Computed values

LDA gives CoPd3 (P4/mmm) a total magnetic moment per atom of 0.69 μB per atom. In experiments on CoPd3 (alloy, Fm-3m), the saturation moment per atom is 0.85 μB (magnetic induction).

AM05 gives the (11-20) surface plane of Ni1 O3 Pt1 (R-3) (5.1 Å thick film) (remark: not the ground state) a total magnetic moment per atom of 0.25 μB per atom.

r2SCAN predicts that the (110) surface plane of Co1 Mn4 Ti5 (P4/mmm) (6.2 Å thick film) (remark: doubtful) has a total magnetic moment per atom of 0.69 μB per atom.

N12 gives MnCr2Co6Ge3 (C2/m) a total magnetic moment per atom of 1.08 μB per atom.

PBEsol gives the (110) surface plane of Ga1 O3 V1 (Cmcm) (9.0 Å thick film) (remark: not the ground state) a total magnetic moment per atom of 0.27 μB per atom.

PBEsol gives Co1 Fe2 Ga4 Hf2 Ir4 Ni3 (Fmm2) a total magnetic moment per atom of 0.36 μB per atom.

HSE06 gives Co2 Ni1 Pd2 Pt7 (I4mm) a total magnetic moment per atom of 0.69 μB per atom.

r2SCAN predicts that the (010) surface of AgTl2CrCl6 (C2/m) (10.3 Å film) has a total magnetic moment per atom of 0.30 μB per atom.

HSEsol gives the (11-20) surface plane of Cu2 Ni7 (P-31m) (8.5 Å thick film) (remark: doubtful: the cells may be in different spin or electronic states, so their differences needn't come from the stated change) a total magnetic moment per atom of 0.65 μB per atom.

PBEsol gives the (001) surface plane of Mn1 Sb1 Te1 (P2$_1$/c) (8.9 Å thick film) (remark: doubtful) a total magnetic moment per atom of 0.62 μB per atom.

PBEsol gives Co1 Cu1 Ru2 (P-6m2) (remark: doubtful) a total magnetic moment per atom of 0.22 μB per atom.

PBEsol predicts that a (110) film of Ni2 Pd1 Zn3 (approximately 8 Å thick, with Mn on the outermost Ni sites) has a total magnetic moment per atom of 0.62 μB per atom.

LDA predicts that Co5Ga (C2/m) has a total magnetic moment per atom of 1.14 μB per atom.

HSE06 predicts that the (100) surface plane of Eu1 In4 (C2/m) (11.1 Å thick film) has a total magnetic moment per atom of 1.42 μB per atom.

LDA gives a (001) film of Fe2 Pt2 V1 (thickness ≈ 8 Å, indexed as {110} in the underlying tetragonal cell) (remark: doubtful) a total magnetic moment per atom of 0.83 μB per atom.

HSE06 gives Fe1 Nb1 O6 Sr2 (P2$_1$/c) (remark: not the ground state) a total magnetic moment per atom of 0.50 μB per atom.

r2SCAN+D3(BJ)-ATM gives HfZrVSe6 (R3) a total magnetic moment per atom of 0.13 μB per atom.

PBEsol+SOC predicts that Cu1 Dy2 Ga1 (P4/mmm) (remark: not the ground state) has a total magnetic moment per atom of 2.31 μB per atom.

HSE12 predicts that the (010) surface of TbTaO4 (C2/c) (5.5 Å film) has a total magnetic moment per atom of 1.00 μB per atom.

r2SCAN predicts that Co5 W1 (Pm) has a total magnetic moment per atom of 1.25 μB per atom.

r2SCAN gives the (11-20) surface plane of Al4 Pt2 Ti1 (R-3m) (10.7 Å thick film) (remark: doubtful) a total magnetic moment per atom of 0.00 μB per atom.

r2SCAN predicts that the (001) surface plane of Cu4 Ni4 Rh1 (I4/mmm) (7.0 Å thick film) (remark: doubtful) has a total magnetic moment per atom of 0.39 μB per atom.

v2-sregTM predicts that a (10-10) film of Cr1 P1 Pd1 (film thickness ~11 Å) has a total magnetic moment per atom of 1.06 μB per atom.

r2SCAN predicts that the (110) surface plane of Cr1 Pd3 Ti4 (P4/mmm) (10.3 Å thick film) has a total magnetic moment per atom of 0.45 μB per atom.

optB88-vdW predicts that Al1 Fe3 Nb2 (P6$_3$/mmc) has a total magnetic moment per atom of 0.75 μB per atom.

r2SCAN gives the (101) surface of Ti3CoZn2 (P4/mmm) (11.5 Å film) (remark: doubtful) a total magnetic moment per atom of 0.27 μB per atom.

HISS predicts that O4 Sn1 V1 (Cmmm) has a total magnetic moment per atom of 0.17 μB per atom.

PBEsol gives the (010) surface of Zr2VN3 (Immm) (8.9 Å film) a total magnetic moment per atom of 0.00 μB per atom.

HSE06 gives the (110) surface plane of Co4 Ru1 Zr5 (P4/mmm) (9.0 Å thick film) a total magnetic moment per atom of 0.32 μB per atom.

r2SCAN predicts that Cr1 Mn1 Se4 (P2/m) has a total magnetic moment per atom of 0.89 μB per atom.

PBEsol gives cubic PrAlO$_3$ a total magnetic moment per atom of 0.40 μB per atom.

HSE06 predicts that Al4 Fe3 (I4/mmm) has a total magnetic moment per atom of 0.93 μB per atom.